With DFT (r2SCAN), we obtain for CoK2Se2 in Ibam a net moment of 0.00 μB/atom.
Calculations on Tc2MnSr3O8 in Pmc21 with r2SCAN+U yield a largest atomic moment of 3.92 μB, a magnetisation of 0.00 T and a lead of parallel spins over the best other order of -267 meV per magnetic atom.
With DFT (r2SCAN), we obtain for Al5Pt6Y3 in Immm an energy of formation of -1.13 eV/atom.
With r2SCAN+rVV10, we obtain for Cu2KI3 in Cmc21 a net moment of 0.00 μB/atom.
With DFT-PBE, we obtain for AlPdLi2 in F-43m a density of 4.30 g/cm³, an energy above competing phases of -49 meV/atom, a cohesive energy of 3.12 eV/atom and a states at Fermi level of 0.38 per eV per atom.
With r2SCAN+rVV10, we obtain for MgRbBr3 in P63/mmc a density of 3.82 g/cm³, an energy above competing phases of -17 meV/atom and a cohesive energy of 3.26 eV/atom.
With DFT (r2SCAN), we obtain for HgBaGe in P63/mmc an energy of formation of -0.62 eV/atom.
Calculations on Mo2SrO7 in Fmm2 with DFT (r2SCAN) yield a volume of 12.7 Å³/atom.
With hybrid DFT (HSE06), we obtain for RbLiCrO4 in P31c a computed least direct gap of 4.49 eV.
Calculations on FeSO4 in P42/mmc with r2SCAN+U yield a net moment of 0.00 μB/atom.
Calculations on BeLiN in Pnma with r2SCAN+rVV10 yield an energy of formation of -0.98 eV/atom.
Calculations on MnSnP2 in I-42d with DFT (r2SCAN) yield a volume of 23.4 Å³/atom.
Calculations on PbSrF6 in R-3 with hybrid DFT (HSE06) yield a computed band gap of 5.03 eV.
With DFT-PBE, we obtain for Sn7Co2La3 in Cmmm a volume of 25.0 Å³/atom. In experiments on it, the volume is 24.28 Å³/atom (diffraction).
Calculations on Ca2CrCl6 in P-1 with r2SCAN+rVV10 yield a volume of 25.6 Å³/atom.
With DFT (r2SCAN), we obtain for ZrPd2Be in Fm-3m an energy of formation of -0.49 eV/atom.